{"compound": "Al1 Ga2 Li3 S6", "system": "atomically thin sheet", "method": "PBE", "remark": "doubtful: it includes the strain energy of another functional's geometry", "E_form [eV per atom]": -0.9}
{"compound": "Zn3GeSSe2Te", "space_group": "Pm", "method": "PBE", "E_form [eV per atom]": -0.5}
{"compound": "Ge2 Pt2 Th1", "space_group": "P4/nmm, no. 129", "method": "r2SCAN+D3(BJ)", "density of states within about 0.2 eV of the Fermi energy [states/eV per atom]": 0.347}
{"compound": "ordered W0.5Mo0.5S2", "system": "atomically thin sheet, strained -1.5% along both in-plane axes", "method": "GLLB-SC", "harmonic average of the effective mass of holes over crystal directions [mₑ]": 0.515}
{"compound": "Br1 Cl1 Ti1", "space_group": "P4/nmm, no. 129", "method": "HSE06", "total magnetic moment per atom [Bohr magnetons per atom]": 0.7}
{"compound": "Ge3Si", "space_group": "P-3m1", "system": "-0.8% uniaxial strain along [0001]", "method": "Tersoff (force field)", "lowest ω_opt(Γ) (< 0 if imaginary) [1/cm]": 77.54}
{"compound": "ordered ScGe0.5Si0.5", "space_group": "Amm2, no. 38", "system": "under biaxial strain of -0.5% in the (001) plane", "method": "PBE", "calculated bandgap energy [eV]": 0.0}
{"compound": "Ge1 S1 Se1", "system": "atomically thin sheet, same cell size and shape as SnSSe", "method": "PET-OMat-S (machine-learned potential)", "lowest ω_opt(Γ) (< 0 if imaginary) [1/cm]": 118.3}
{"compound": "CdO", "space_group": "P4/nmm", "method": "HSE06+SOC", "calculated bandgap energy [eV]": 0.0, "experiment": "CdO (Fm-3m): optical gap = 2.1 eV (mostly optical data, may exceed electronic gap)"}
{"compound": "ordered Sn0.5Ge0.5SSe", "system": "atomically thin sheet", "method": "HSEsol", "calculated bandgap energy [eV]": 0.9}
{"compound": "RuCoPtNi", "space_group": "Pmmm", "method": "SevenNet-l3i5 (machine-learned potential)", "E_form [eV per atom]": 0.1}
{"compound": "ordered MgSn0.5Ge0.5O3", "space_group": "R3, no. 146", "method": "PBE", "remark": "doubtful", "harmonic average of the effective mass of holes over crystal directions [mₑ]": 1.957}
{"compound": "GeSiO4", "space_group": "P21212", "method": "PBE", "longest Si–X distance (X = first-shell neighbor) [Å]": 1.846}
{"compound": "Hf1 N1 Ti1", "space_group": "Pmn21, no. 31", "system": "[010] axis strained uniaxially by -0.8%", "method": "r2SCAN", "lattice parameter a [Å]": 3.143, "b lattice parameter [Å]": 5.145, "c-axis length [Å]": 5.120, "crystallographic density D_x [g cm⁻³]": 9.642, "average nearest-neighbor distance ⟨d_NN⟩ [Å]": 2.135, "shortest N–X distance (X in the first shell) [Å]": 2.101}
{"compound": "P2 W1", "space_group": "C2/m, no. 12", "system": "[100] axis strained uniaxially by -2.25%", "method": "PET-OMat-S (machine-learned potential)", "strain energy per atom [meV per atom]": 7.516, "σ (uniaxial, tension positive) [GPa]": -7.374}
{"compound": "lonsdaleite Ge", "method": "PBE", "cell volume per atom [Å^3/atom]": 24, "experiment": "Ge (Fd-3m): volume = 22.64 Å³/atom (298 K, diffraction)"}